Computed values

With PET-OMat-S+D3(BJ) (machine-learned potential), we obtain for NbFeSb (space group F$\bar{4}$3m, no. 216) an average volume per atom of 17 A^3/atom.
Calculations on Hf$_2$ZrC$_3$ (space group P$\bar{3}$m1, no. 164) with PET-MAD-S 1.6 (machine-learned potential) yield an average volume per atom of 13 A^3/atom.
With Stillinger-Weber (force field), we obtain for sphalerite (ZnS) (+0.5% axial strain in the [111] direction) an average volume per atom of 20 A^3/atom. In experiments on unstrained ZnS (F-43m), the volume is 19.78 Å³/atom (diffraction).
With DFT (PBEsol), we obtain for ZrGeSb (space group P4/nmm) an average volume per atom of 21 A^3/atom.